Simulation summary

compound	symmetry	system	functional	remark	result	experimental value
Sr₃Fe₂Nb₄O₁₁	P4/mmm	wavelength: 633, thickness: 10	r2SCAN	-	b* (yellowness/blueness) 9; CIELAB chroma C*ab 9; α_sol (flat surface) 67 %; visible light transmittance of a film 10 nm thick 67 %; hyperbolic window width ΔE 0.14 eV; polarization-dependent reflectance difference (633 nm) 15 points	-
ThCoSi (112̄4) surface	P6₃/mmc	-	r2SCAN	-	electron work function 3.2 eV	-
zinc-blende magnesium telluride (211) surface	-	-	r2SCAN+rVV10	-	surface energy per unit area 0.6 J m-2	-
Sc3S4	C2/m	-	r2SCAN, from the Fermi surface	-	directionally averaged Drude plasma energy 3.15 eV	-
SrFe₂O₄	Pca2₁	-	r2SCAN	-	formation energy per atom -2.1 eV/atom	-
CuMg₂O₃	Immm	-	r2SCAN+U	with a line 99% as strong at 355 cm⁻¹	strongest IR peak wavenumber 450 cm⁻¹	-
AlTaO₄ (aluminum tantalate)	I4₁md	temperature: 300	HSE06	-	largest eigenvalue of the κl tensor at 300 K (HSE06 + BTE) 10.97 W/(m·K); isotopically pure mean κL at 300 K (HSE06, BTE) 10.86 W/(m·K); fractional four-phonon scattering rate Γ4/Γ_tot of heat-carrying phonons at 300 K from the HSE06 Boltzmann transport equation (BTE) 4.8 %; phonon mean free path at 50% cumulative lattice thermal conductivity at 300 K (BTE, HSE06) 42.0 nm; BTE-calculated a-axis lattice thermal conductivity κL at T = 300 K at the HSE06 level 10.97 W/(m·K); lattice contribution to the thermal conductivity along b at 300 K (Boltzmann transport, HSE06 hybrid functional) 10.97 W/(m·K)	AlTaO4 (C2/m): thermal conductivity 3.9 W/(m K) (polycrystal, 94.5% dense, 298 K, laser flash with DSC heat capacity)
Cs2NiTe2	Pbam	temperature: 600, bands: hse06, carriers: electrons, doping: 21	perturbation theory (r2SCAN)	-	electronic dielectric constant supplied to AMSET 6.8	-
CaCdZnSb₂	P3m1	temperature: 300, bands: hse06, carriers: electrons, doping: 19	AMSET without the carriers' screening of phonons (r2SCAN's bands fitted to HSE06's, with spin-orbit coupling)	-	AMSET electron drift mobility at T = 300 K 287 cm²/(V s); AMSET-calculated n-type mobility at 300 K along the axis with the second-highest mobility 419 cm²/(V s); fraction of electron scattering due to polar phonons in the pure crystal at 300 K 85 %; Fröhlich scattering rate for electrons in the pristine material at 300 K 30.3 per ps; μn from AMSET at 300 K and 10¹⁹ electrons/cm³ 214 cm²/(V s); electrical conductivity at an electron concentration of 10¹⁹ cm⁻³ and 300 K (AMSET) 343 S/cm	-
B3 beryllium sulfide	-	-	r2SCAN	-	lattice thermal conductivity along the most conductive direction at 300 K (BTE, r2SCAN) 149.82 W/(m·K)	-
CaGeAs₂ (110) surface	I4̄2d	-	r2SCAN	-	surface energy per unit area 0.5 J m-2	-
alpha-lithium oxide	-	-	Slack's formula on r2SCAN's elastic constants	-	lattice thermal conductivity estimated with the Slack equation at 300 K 77.0 W/(m·K)	-
Hf₂B₂C	R3̄m	-	r2SCAN	-	compression modulus 247 GPa	-
4H-germanium (112̄0) surface	-	-	r2SCAN	-	surface energy per unit area 1.1 J m-2	Ge (Fd-3m): surface energy 1.06 J/m² ({111} implied)
SnAs3	Pnnm	temperature: 300	Boltzmann equation in r2SCAN	-	r2SCAN BTE lattice thermal conductivity at 300 K, averaged over x, y and z 7.37 W/(m·K); minimum over directions of the r2SCAN lattice thermal conductivity (LTC) at 300 K 1.64 W/(m·K); lattice thermal conductivity anisotropy κ_max/κ_min at 300 K (r2SCAN) 10.7; mode-averaged phonon linewidth normalized by frequency at 300 K with the r2SCAN meta-GGA 0.6 %; Wigner coherence term as a fraction of the total lattice thermal conductivity at 300 K (r2SCAN, Boltzmann transport) 0.91 %	-
ZnGaRhO4	Imma	temperature: 300	Boltzmann equation in the hybrid HSE06	-	direction-averaged lattice thermal conductivity κ_lat at 300 K from the HSE06 phonon BTE 34.48 W/(m·K); κL along the lowest-κL direction (HSE06, 300 K) 31.0 W/(m·K); max-to-min anisotropy ratio of the phonon thermal conductivity at 300 K from HSE06 BTE calculations 1.22; HSE06 mean relative line width of the phonon modes at 300 K from the Peierls-Boltzmann equation 0.88 %; proportion of lattice thermal conductivity due to interband phonon tunnelling at 300 K (Boltzmann transport, HSE06) 0.94 %	-
LiPtAl₂ (331) surface	Fm3̄m	-	r2SCAN	-	surface energy per unit area 1.3 J m-2	-
Na4Ni2Si19	P4232	-	HSE06	-	net magnetic moment μ 0.0 μB/atom	-
LiVWS4	Pmma	gap: G0W0, wavelength: 589, thickness: 30	r2SCAN+rVV10 with independent particles and G0W0's gap, at long wavelengths	-	zero-frequency IPA refractive index n(0) 3.44; Δn(ω→0) in the IPA 0.939	-
Rb2Mo3O9(TeO3)	R3	(2-1-13) surface	r2SCAN	perhaps lowered by a distortion	surface energy per unit area 0.3 J m-2	-
Sr₂AgCd₂V₃O₁₂	I4₁/acd	temperature: 300	r2SCAN	-	κL along c at 300 K (r2SCAN-BTE) 1.23 W/(m·K)	-
ordered CdAs₀.₅P₀.₅	P2₁/c	-	HSE06	-	computed minimum direct band gap 1.07 eV; calculated density 6.03 g/cc	-
Fe₂Pt₂O₇	C2/c	double counting: following, bands: pbesol, kelvin: 600, wavelength: 633	PBEsol+DMFT at 600 K with no U on the anions	-	energy gap of the paramagnetic state in the DFT+DMFT calculation of optical properties 0.5 eV; 633 nm optical reflectivity within DMFT 32 %; optical absorption coefficient α at λ = 633 nm (DMFT) 26.1 per μm; photon energy at α = 5 × 10⁴ cm⁻¹ for an insulator in DMFT 0.8 eV; solar absorptance αs of a 200 nm thick film (DMFT) 90 %	-
BaGa₃AlThN₆	P1	compare: mixture	RPBE against the same mixture relaxed again	-	energy above the competing-phase mixture (RPBE) 90 meV atom⁻¹	-